Computed values

| compound | space group | system | method | remark | theoretical E_gap [eV] | observed |
|---|---|---|---|---|---|---|
| GeSb2Se4 | R3m | nanosheet, thickness 1 layer | HSE06 | - | 0.29 | - |
| TlAlPAs | P3m1 | - | r²SCAN | doubtful: the gap is so narrow that the bands may be crossed or inverted | 0.10 | - |
| indium | - | (111) slab, film thickness ~8 Å | LDA+SOC | - | 0.00 | - |
| HfZrS4 | C2/m | nanosheet, thickness 1 layer | r2SCAN+rVV10 | - | 1.54 | - |
| alpha-germanium monosulfide | - | nanosheet, 3-layer stack | rev-vdW-DF2 | - | 1.36 | GeS (Pnma): band gap = 1.6 eV (nanostructure, 60 layers, absorption edge) |
| MgZnO2 | P-4m2 | - | PBE | - | 2.01 | Mg0.5Zn0.5O (alloy): band gap = 4.5 eV (film, metastable solid solution) |
| delta-gallium selenide | P63mc | - | HSE06@PBE | - | 1.69 | GaSe (P63mc): band gap = 3.5 eV (film, 1 layer, 77 K, scanning tunnelling spectroscopy) |
| lanthanum hexaboride (110) surface | Pm-3m | 11.7 Å slab | r2SCAN+D3(BJ) | - | 0.00 | - |
| Fe4Co | C2/m | - | LDA | doubtful | 0.00 | - |
| Bi2OS2 | P4/nmm | - | LDA | doubtful: the k-points may have missed a band edge, or a crossing of bands | 0.92 | band gap = 0.99 eV (tetragonal layered, CeOBiS2 type, powder, diffuse reflectance) |
| MoRuSi2 | Pmm2 | - | PBE | - | 0.00 | - |
| Y3In2Al2GaN8 | Cm | - | PBE0@PBE | - | 3.09 | - |
| magnesium orthostannate | Pbam | - | HSE03 | - | 4.11 | - |
| carbon (110) surface | Fd-3m | 10.1 Å layer with hydrogen surface passivation | PBE+D3(BJ) | doubtful | 3.78 | bulk C (diamond, Fd-3m): band gap = 5.5 eV (bulk) |
| rutile tin dioxide (110) surface | - | 13.5 Å slab | TPSS | - | 1.07 | SnO2 (P42/mnm): band gap = 3.6 eV (n-type) |
| zinc silicon nitride (11-20) surface | P3m1 | 9.1 Å slab | HSE06@PBE | - | 2.52 | - |
| Mg2SSe | P3m1 | (11-20) surface, 10.3 Å film | HSE06 | - | 3.89 | - |
| otavite (cadmium carbonate) | - | - | HSE06@PBE | - | 4.67 | - |
| Sb4S3Te3 | Cm | - | HSE06@PBE | - | 0.55 | - |
| defect stannite zinc indium selenide (101) surface | - | 10.5 Å slab | HSE06@PBE | - | 1.81 | ZnIn2Se4 (I-42m): band gap = 1.82 eV (film, 293 K, optical absorption) |
| TlAlBr4 | C2/m | nanosheet, thickness 1 layer | rev-vdW-DF2 | - | 2.66 | - |
| LaLuN2 | P4/mmm | (110) surface, 12.4 Å film | HSE03 | doubtful: the k-points may have missed a band edge, or a crossing of bands | 0.17 | - |
| SnGeSe2 | Pmc21 | - | SCAN | - | 0.83 | - |
| lithium | - | (11-20) slab, ~8 Å thick, outermost Li replaced by Sc | PBEsol | - | 0.00 | - |